CoCuSn8 (space group C222), on the lattice of CuPtSn8; PBEsol; computed band gap E_g: 0.00 eV
AgPt2LaSi2 (space group P-3m1); MACE-MPA-0 (machine-learned potential); bulk modulus B: 118 GPa
CaAu2GeSe2Te2 (space group C2); PBEsol; bulk modulus B: 26 GPa
ordered LuTa0.5Nb0.5Se4 (space group C2); N12; average volume per atom: 23.3 Å3/atom
L12-ordered Pt3Cr; HSE06; magnetization M: 0.78 μB per atom [observed: saturation moment per atom 0.63 μB (spontaneous magnetization)]
AuPdCaP2 (space group I-4m2); r2SCAN+SOC; average volume per atom: 17.7 Å3/atom
Ta3MoSi2 (space group Cmmm); PET-OMAD-S (machine-learned potential); formation energy: -0.27 eV/atom
Bi3SbO4F4 (space group Cm); rVV10; bulk modulus B: 45 GPa
BiCa2SbO6 (space group R-3); r2SCAN; lowest zone-center optical phonon frequency (negative if imaginary): 123.2 1/cm
cubic double perovskite barium zinc tungstate; HISS+SOC; computed minimum direct band gap: 5.423 eV
Rb2K3NaO2Te (space group Pmm2); r2SCAN+D4 (remark: doubtful: it includes the strain energy of another functional's geometry); formation energy: -1.16 eV/atom
BaSr2Ca3Si2Cl4 (space group C2); r2SCAN (remark: doubtful); CBM effective mass: 0.43 mₑ
Zn4PbTe2Se3 (space group Cm); HSEsol+SOC; computed minimum direct band gap: 1.946 eV; directional harmonic mean hole mass ⟨1/m_h*⟩⁻¹: 0.653 mₑ
ordered LiGa0.5Al0.5O2 (space group I-4); HSE06; D_calc: 3.479 g/cm3; avg. NN distance r_NN: 1.832 Å; cell parameter a: 4.431 Å; c-axis lattice parameter: 8.489 Å; Li-site bond length averaged over the 4 nearest neighbours: 1.985 Å
Rh3MgB (space group Amm2); MACE-MPA-0 (machine-learned potential); G_H: 50.64 GPa; VRH-averaged elastic modulus E: 138.3 GPa; isotropic Poisson ratio (VRH): 0.366; polycrystalline P-wave velocity: 5.334 km/s; v_t (polycrystal): 2.453 km/s; Θ_D (elastic): 345.0 K
SrBa2B2O6 (space group C2/m); r2SCAN; formation energy: -3.05 eV/atom